A nanosheet of TaMoS4 (Pm, No. 6) (1-layer) was studied in PBE+D3(BJ), where its workfunction equals 5.89 eV.
A sheet of Bi2Te2S (R-3m) (3 layers) was studied in HSE06@PBE, where its calculated smallest direct gap equals 0.696 eV. Measurements on bulk Bi2Te2S (R-3m) find a band gap of 0.22 eV (polycrystal, from the Seebeck coefficient against temperature).
A substitutional Bi impurity at the Ge site (next to 4 Si) in SnSi2Ge3 (P3m1, No. 156) (1 out of 12) was studied in DFT (PBE), where its near-Fermi-level density of states (DOS, window half-width ≈ 0.4 eV) equals 0.156 states/eV per atom.
Within vdW-DF2, a (10-10) film of AuZnGa (about 12 Å thick (on the ordered crystal's own axes), with Cu for the outermost Au) is found to have a near-Fermi-level density of states (DOS, window half-width ≈ 0.2 eV) of 0.383 states/eV per atom.
Within PW91, Ba2ZrTiO6 (Fm-3m, No. 225) is found to have a calculated bandgap of 2.51 eV. When Ba2ZrTiO6 (alloy, Pm-3m) is measured, the band gap is 3.3 eV (diffuse reflectance).
Cl substituting for O (site 3 of 6) in MgZnO2 (Cm) (1 in 18) was studied in DFT (PBEsol), where its length of lattice vector a equals 11.98 angstrom, its lattice parameter b equals 3.303 angstrom, its unit-cell parameter c equals 7.743 angstrom, its mean distance between the dopant and its 4 nearest neighbours equals 2.415 angstrom and its relative variation of the volume per atom equals 4.233 %.
Within DFT (PBEsol), a thin film exposing the (100) face of HfO2 (thickness t ≈ 8 Å) is found to have a VBM depth below vacuum of 7.19 eV.
WMoO4 (Cm, No. 8) was studied in PBE+D3(BJ), where its hole conductivity effective mass (directional harmonic mean) equals 0.475 m_e, its polycrystalline shear modulus in the Voigt-Reuss-Hill approximation equals 59.81 GPa, its isotropic Young's modulus in the Voigt–Reuss–Hill (VRH) scheme equals 151.0 GPa and its Voigt-Reuss-Hill Poisson ratio ν_VRH equals 0.263.
A neutral O vacancy (site 3 of 6) in Hf3ZrO8 (Amm2) (24-atom cell, from the pure elements) was studied in DFT (PBE) (remark: doubtful: it includes the strain energy of another functional's geometry), where its formation enthalpy equals 5.70 eV.
Within HSEsol, a substitutional P impurity at the S site in a sheet of Pt3SSe5 (1 out of 4) (remark: doubtful) is found to have an electron affinity χ of 5.13 eV.
Within r2SCAN meta-GGA, a substitutional Al impurity at the Co site in CoPtSi4 (R-3m, No. 166) (1 out of 4) is found to have a ΔE_sub of 3.44 eV.
Within PBE+D3(BJ), AsI3 (R-3, No. 148) is found to have a formation energy of -0.52 eV atom⁻¹. As measured, it has a formation enthalpy of -58.2 kJ/mol (D0_5, trigonal, 298 K).
MnP-type NiSi (Pnma) was studied in MACE-MPA-0 (machine-learned potential), where its formation energy equals -0.51 eV atom⁻¹. When it is measured, the formation enthalpy is -20.6 kcal/mol (298 K).
Within DFT (PBE), a (11-20) slab of CuGaTe2 (R-3m, No. 166) (film thickness 6.0 Å) is found to have a calculated bandgap of 0.00 eV. Experiment gives bulk CuGaTe2 (chalcopyrite, I-42d) a band gap of 1.24 eV (direct).
Within revTPSS, a substitutional Ge impurity at the Al site in C15 YAl2 (1 out of 16) is found to have a near-Fermi-level density of states (DOS, window half-width ≈ 0.4 eV) of 0.468 states/eV per atom.
Within DFT (PBE), a (010) slab of GaAl2P3 (Imm2, No. 44) (film thickness 11.7 Å) is found to have a surface energy σ of 0.92 J m-2.
NaCl-type ScAs was studied in rev-vdW-DF2, where its average volume per atom equals 20.3 Å³/atom. In experiments on ScAs (Fm-3m), the volume is 20.39 Å³/atom (diffraction).
Within r2SCAN meta-GGA, a (11-20) slab of ScInAl2N4 (P3m1, No. 156) (film thickness 8.3 Å) is found to have a VBM depth below vacuum of 4.91 eV.
The (110) surface of ScInN2 (P4/mmm) (9.1 Å film) was studied in HSE06 hybrid DFT, where its electron affinity χ equals 3.30 eV.
LiPdAgIn (F-43m, No. 216) was studied in MACE-MPA-0 (machine-learned potential), where its polycrystalline shear modulus in the Voigt-Reuss-Hill approximation equals 18.86 GPa, its isotropic Young's modulus in the Voigt–Reuss–Hill (VRH) scheme equals 52.33 GPa, its c11 equals 81.17 GPa, its c12 equals 75.43 GPa, its c44 equals 49.95 GPa and its Voigt-Reuss-Hill Poisson ratio ν_VRH equals 0.387.
Within DFT-LDA, a (110) slab of WAs (I4_1md, No. 109) (film thickness 4.7 Å) is found to have a near-Fermi-level density of states (DOS, window half-width ≈ 0.2 eV) of 0.594 states/eV per atom.
A (11-20) film of NbN (about 9 Å thick, with Al for the outermost Nb) was studied in DFT-LDA, where its average nearest-neighbor distance equals 2.077 angstrom, its thickness between the outermost atoms equals 6.976 angstrom and its minimum distance d_min from a substitution site to any atom in the rest of the slab equals 1.945 angstrom.
Within DFT (PBE), CdScInSe4 (P222, No. 16) is found to have a hole conductivity effective mass (directional harmonic mean) of 1.282 m_e, a polycrystalline shear modulus in the Voigt-Reuss-Hill approximation of 11.16 GPa, an isotropic Young's modulus in the Voigt–Reuss–Hill (VRH) scheme of 29.36 GPa, a highest phonon frequency at q = 0 for the cell used in the calculation of 269.3 cm⁻¹, an enthalpy of mixing ΔH_mix from the P-42m end members CdIn2Se4 and CdSc2Se4 of 12.97 meV/atom and a Voigt-Reuss-Hill Poisson ratio ν_VRH of 0.316.
Within r2SCAN meta-GGA, a (001) slab of Au (film thickness 6.2 Å) is found to have a workfunction of 5.13 eV. In experiments on it, the work function is 5.47 eV (fcc, single crystal, (001) face).